TiGa12 (space group Im-3) by PBEsol -> average volume per atom 17 Å³/atom
Cd2Be3S5 (space group I-4m2) by HSE06 -> average volume per atom 18 Å³/atom
BiAsO4 (space group I41/a) by PBEsol -> average volume per atom 13 Å³/atom [measured: volume 12.58 Å³/atom (diffraction)]
ScOI (space group C2/m), -1% biaxial strain in the (100) plane by rVV10 -> average volume per atom 22 Å³/atom